Calculated properties

At the hybrid DFT (HSE06) level, hexagonal Cd$_2$MnS$_3$ [P6$_3$mc] (remark: not the ground state) shows a net magnetic moment of 0.8 μB/atom.
At the hybrid DFT (HSE06) level, hexagonal S$_2$Te$_2$TiW [P-6m2] (uniaxial strain ∥ [11-20]: -1%) (remark: doubtful: the cells may be in different spin or electronic states, so their differences needn't come from the stated change) shows a net magnetic moment of 0.0 μB/atom.
At the DFT (r2SCAN) level, CaFe2I6 [C2/m] (on the lattice of PbFe2I6) shows a net magnetic moment of 0.9 μB/atom.
At the DFT (PBEsol) level, rhombohedral CoFe [R-3m] shows a net magnetic moment of 2.2 μB/atom. In experiments on CoFe (CsCl type (B2), Pm-3m), the saturation moment per atom is 2.35 μB (atomically ordered).
According to HSE12, monoclinic CuTe$_4$V$_2$ [C2/m] has a net magnetic moment of 0.5 μB/atom.
At the M06-2X level, tetragonal La$_2$Mn$_2$O$_3$Se$_2$ [I4/mmm] shows a net magnetic moment of 0.0 μB/atom.
According to DFT (PBEsol), cubic Co$_2$MnSn [Fm-3m] (uniaxial strain ∥ [110]: +1.5%) has a net magnetic moment of 1.3 μB/atom. Measurements on unstrained Co2MnSn (Fm-3m) find a saturation moment per atom of 1.27 μB.
According to BEEF-vdW, orthorhombic Ag$_2$BaS$_4$V [I222] has a net magnetic moment of 0.1 μB/atom.
According to r²SCAN+D3(BJ), trigonal S$_5$SeV$_3$ [P3m1] (keeping the Mo$_3$S$_5$Se lattice) has a net magnetic moment of 0.3 μB/atom.
At the DFT (r2SCAN) level, Fe2As [P4/nmm] shows a net magnetic moment of 1.8 μB/atom.
At the DFT (PBEsol) level, L12 FePd3 [Pm-3m] shows a net magnetic moment of 1.1 μB/atom. Experiment gives it a saturation moment per atom of 1.1 μB (magnetic induction).
According to PBEsol+SOC, MnGe2I6 [C2/m] has a net magnetic moment of 0.6 μB/atom.
At the HSE03 level, orthorhombic Ni$_3$Rh$_2$ [Immm] (remark: doubtful: the cell isn't fully relaxed) shows a net magnetic moment of 1.0 μB/atom.
At the HISS level, monoclinic Cl$_2$F$_2$V [P2/c] (pressurized to 6 GPa) shows a net magnetic moment of 0.2 μB/atom.
At the DFT (r2SCAN) level, monoclinic Cl$_2$HgMn [C2/m] (under biaxial strain of +0.8% in the (010) plane) shows a net magnetic moment of 0.0 μB/atom.
At the WC level, trigonal terbium oxysulfide [P-3m1] shows a net magnetic moment of 2.4 μB/atom.
At the TPSS level, hexagonal GeHfMn [P-62m] shows a net magnetic moment of 0.9 μB/atom.
According to DFT (r2SCAN), Co2CuAl [Fmmm] has a net magnetic moment of 0.7 μB/atom.
At the DFT (LDA) level, cubic FeOSr$_3$ [Pm-3m] shows a net magnetic moment of 0.5 μB/atom.
At the HISS level, rhombohedral CoLa$_2$NiO$_6$ [R-3] ([11-20]–[1-100] shear strain: +3.6%) shows a net magnetic moment of 0.3 μB/atom.
At the r²SCAN+SOC level, monoclinic Br$_6$HOs [C2/m] (pressurized to 2 GPa) shows a net magnetic moment of 0.0 μB/atom.
According to optB86b-vdW+SOC, orthorhombic FePt$_4$Rh [Amm2] has a net magnetic moment of 0.8 μB/atom.
At the WC level, monoclinic GdLaO$_2$ [C2/m] shows a net magnetic moment of 1.7 μB/atom.
At the DFT (LDA) level, tetragonal CoMnZn$_4$ [P4/mmm] shows a net magnetic moment of 0.4 μB/atom.
According to DFT (r2SCAN), hexagonal GeTi$_2$ [P6$_3$/mmc] (keeping the Ti$_2$Sn lattice) has a net magnetic moment of 0.1 μB/atom.
At the r²SCAN-L level, trigonal PtS$_2$Se$_2$V [P3m1] shows a net magnetic moment of 0.2 μB/atom.
According to DFT (PBEsol), monoclinic GaO$_8$V$_3$ [Cm] (uniaxial strain ∥ [010]: -1.2%) has a net magnetic moment of 0.2 μB/atom.
According to DFT (PBEsol), Heusler FeCo2In [Fm-3m] has a net magnetic moment of 1.3 μB/atom.
According to r²SCAN+D3(BJ)-ATM, Cs2MoF5 [P4/mmm] (+0.75% biaxial strain in the (001) plane) (remark: not the ground state) has a net magnetic moment of 0.4 μB/atom.
At the r²SCAN+rVV10 level, monoclinic CoFeGa$_2$ [C2/m] (remark: doubtful: it relaxed to a cell whose proportions differ from the given one's by over 8%) shows a net magnetic moment of 0.2 μB/atom.
At the PBEsol+U level, orthorhombic Ca$_2$MnO$_3$ [Immm] shows a net magnetic moment of 0.6 μB/atom.
At the DFT (r2SCAN) level, tetragonal Mg$_2$Mn$_2$Ti [I4/mmm] (remark: doubtful) shows a net magnetic moment of 1.1 μB/atom.